DFT results

## MgV2S6 (C2/m)
DFT-r2SCAN results
volume: 23.1 Å³/atom

## InKS (#11), +1% (001) biaxial strain
DFT-PBEsol results
volume: 29.2 Å³/atom

## Ti4Pt4In2BiSb (I-4), +1.5% uniaxial strain along [110]
PET-OMAD-S (machine-learned potential) results
volume: 19.9 Å³/atom

## CaGeO3 (R-3)
DFT (LDA) results
volume: 11.3 Å³/atom
measured: CaGeO3 (Pnma): volume = 10.32 Å³/atom (diffraction)

## CuK4CsO2Se (#123), -0.75% [001] uniaxial strain
PBEsol+D3 results
volume: 28.0 Å³/atom

## ordered SnSSe0.5Te0.5 (#156)
vdW-DF-cx results
volume: 25.8 Å³/atom

## ordered BaSi0.5Ge0.5O3 (#4)
rigid-ion Morse (force field) results
volume: 17.1 Å³/atom

## Te (Pm-3m)
DFT-PBEsol results
volume: 31.3 Å³/atom
measured: Te (P3121): volume = 33.94 Å³/atom (diffraction)

## Mg5CaSe6 (#8)
DFT-PBEsol results
volume: 27.4 Å³/atom

## In2Rh (#36), +3% [001] uniaxial strain
DFT-HSE06 results
volume: 22.1 Å³/atom

## AgGaI4 (I-4), at 3 GPa
DFT-PBEsol results
volume: 32.2 Å³/atom

## Hf2CS (#160)
PET-OMat-S (machine-learned potential) results
volume: 14.9 Å³/atom

## W2N (ditungsten nitride) (#194), +0.8% (0001) biaxial strain
BLYP results
volume: 12.9 Å³/atom

## Mg3NBi (#221)
DFT (LDA) results
volume: 16.9 Å³/atom

## Ta2YScO8 (#3)
MACE-MPA-0+D3(BJ) (machine-learned potential) results
volume: 12.3 Å³/atom

## ordered In0.25Ga0.5Al0.25P (#111)
GFN1-xTB (tight binding) results
volume: 22.9 Å³/atom